Calculations on ZnPt [#221] with MACE-MPA-0 (machine-learned potential) yield a volume of 14.6 Å³/atom. As measured, ZnPt (P4/mmm) has a volume of 14.40 Å³/atom (diffraction).
Calculations on B1 NaCl with PBEsol yield a volume of 22.0 Å³/atom. In the lab, it shows a volume of 22.43 Å³/atom (diffraction).